[PBE0] As2S3 (Pnma), constrained to the Sb2S3 lattice: calculated band gap = 2.08 eV; vs experiment: unstrained As2S3 (amorphous): optical gap = 2.22 eV
[GW (G0W0@PBEsol)] potassium tin arsenide KSnAs (P63mc), (10-10)-plane biaxial strain: +2%, cell clamped out of plane: calculated band gap = 0.37 eV; vs experiment: unstrained KSnAs (P63mc): optical gap = 0.65 eV (from a Tauc plot for an indirect gap, at an unstated temperature, by diffuse reflectance)
[r2SCAN] manganese cobalt nitride Mn2CoN (P-6m2), constrained to the Mn2IrN lattice: density of states within about 0.2 eV of the Fermi level = 0.584 states/eV per atom, mean Fermi velocity = 2.043 10⁵ m/s, spin polarisation near the Fermi level = -51.95 %, largest spin moment on one atom = 2.822 μB
[HSE06] CuInSnTeSe3 (P1), [010] axis strained uniaxially by +1.2%: lattice constant a = 5.915 Å, lattice constant b = 5.784 Å, lattice constant c = 7.059 Å, density = 5.479 g/cm³, mean distance to the nearest neighbour = 2.529 Å, shortest distance from Cu to its first shell of neighbours = 2.474 Å
[HSE06] lithium lutetium nickel germanide LiLuNiGe (F-43m): formation energy = -0.62 eV per atom
[MGGAC] AgCN (P6mm): hole mass (harmonic mean over directions) = 1.326 m_e, median energy of the optical transitions = 6.941 eV
[HSE06] cobalt copper oxide CoCuO4 (I41md): density of states within about 0.4 eV of the Fermi level = 0.077 states/eV per atom, spin polarisation near the Fermi level = 49.04 %, largest spin moment on one atom = 0.940 μB
[HSE06] Hf4Si2CN (P-3m1): calculated band gap = 0.00 eV